Q: What does SOGGA give for AlCu<sub>12</sub>Ti<sub>3</sub> (No. 42) (remark: doubtful: it includes the strain energy of another functional's geometry)?
A: The energy of formation is -0.11 eV/atom.

Q: What does BEEF-vdW give for AgS<sub>6</sub>Ti<sub>3</sub> (No. 148) (remark: doubtful: it includes the strain energy of another functional's geometry)?
A: The energy of formation is -1.20 eV/atom.

Q: What does r²SCAN give for ScNi2Al (Fm-3m)?
A: The energy of formation is -0.63 eV/atom.

Q: What does r2SCAN+SOC give for ordered Cd<sub>0.25</sub>Hg<sub>0.75</sub>S<sub>0.5</sub>Te<sub>0.5</sub> (No. 160) (remark: doubtful: it includes the strain energy of another functional's geometry)?
A: The energy of formation is -0.28 eV/atom.

Q: What does r²SCAN give for ordered Al<sub>4</sub>P<sub>2.5</sub>As<sub>0.5</sub>Bi (No. 6)?
A: The energy of formation is -0.47 eV/atom.

Experiment gives ZrSiO4 (I41/amd) a formation enthalpy of -3.516 eV/atom (powder, 298 K, oxide melt solution calorimetry).
Task: estimate the LDA result for ZrSiO4 (I41/amd).
Answer: energy of formation -3.56 eV/atom

Q: What does GGA-PBEsol give for Hf<sub>2</sub>Si<sub>2</sub>Ti (No. 12)?
A: The energy of formation is -0.74 eV/atom.

Q: What does PET-OMat-S (machine-learned potential) give for HfTa<sub>5</sub>W<sub>6</sub> (No. 71)?
A: The energy of formation is -0.04 eV/atom.